Calculated properties

hexagonal close-packed Zr; PBEsol; B0 99 GPa; vs expt.: bulk modulus = 89.8 GPa
In2AlAs3 (I-4m2); PBEsol; B0 61 GPa
PbSe (Fm-3m, #225), with the lattice vectors of SnSe; PBEsol; B0 75 GPa; vs expt.: PbSe (rock salt, Fm-3m): bulk modulus = 47.9 GPa (298 K, high-pressure neutron powder diffraction)
Sr3HfTi2O9 (P-3m1, #164); PBEsol; B0 180 GPa
BaSe (P6_3/mmc, #194), optimized at 0.5 GPa from an initial P63/mmc cell; PET-OMat-S (machine-learned potential); B0 35 GPa; vs expt.: BaSe (Fm-3m) at ambient pressure: bulk modulus = 43.4 GPa
Zn2SnGeO6 (R3); rigid-ion Morse (force field); B0 210 GPa
Al, initialized in the R-3m phase; optB88-vdW; B0 68 GPa; vs expt.: bulk modulus = 70 GPa (approximate)
SnSi2Ge3 (C222, #21); GFN1-xTB (tight binding); B0 74 GPa
Sb2Te3 (R-3m, #166); SevenNet-l3i5+D3(BJ) (machine-learned potential); B0 40 GPa; vs expt.: bulk modulus = 44.8 GPa (single crystal)
beta-HgS (F-43m, #216), with the lattice vectors of CdS; PBEsol; B0 71 GPa; vs expt.: unstrained HgS (α (cinnabar), P3121): bulk modulus = 19.4 GPa (298 K)
FeCoB2 (I-4m2, #119); PET-OMat-S (machine-learned potential); B0 268 GPa
SrCoSO (Cmcm, #63); MACE-MPA-0 (machine-learned potential) (remark: not the ground state); B0 66 GPa